[PBEsol] Ir2Co8NiRh [C2]: volume = 11.4 Å³/atom
[PBEsol] CaMg2Ir [Cmcm], +0.5% biaxial strain in the (001) plane: calculated band gap = 0.00 eV
[LDA (VWN)] 1T-NbSe2 (remark: doubtful: it includes the strain energy of another functional's geometry): energy relative to the trigonal prismatic (2H) structure = 22.77 meV/atom
[DSH] Cd2SnZn2Te5 [P1, No. 1], Cm configuration, 37% heteroatomic pairs: calculated band gap = 1.49 eV
[rVV10] PbH3F [Pnma, No. 62] (remark: without LO-TO splitting): highest zone-center phonon frequency = 1835 cm-1
[rVV10] 6R-TaSe2, biaxial ε_∥ = +0.5%, (0001) plane: volume = 22.9 Å³/atom; vs observed: unstrained TaSe2 (P63/mmc): volume = 21.67 Å³/atom (diffraction)
[r2SCAN] Pb2ScNbO6 [C2/m, No. 12]: hole mass (harmonic mean over directions) = 0.717 m_e, median energy of the optical transitions = 6.324 eV
[r2SCAN] Ni3P [I-4, No. 82], +1.2% [001] uniaxial strain: mean transverse strain = -0.444 %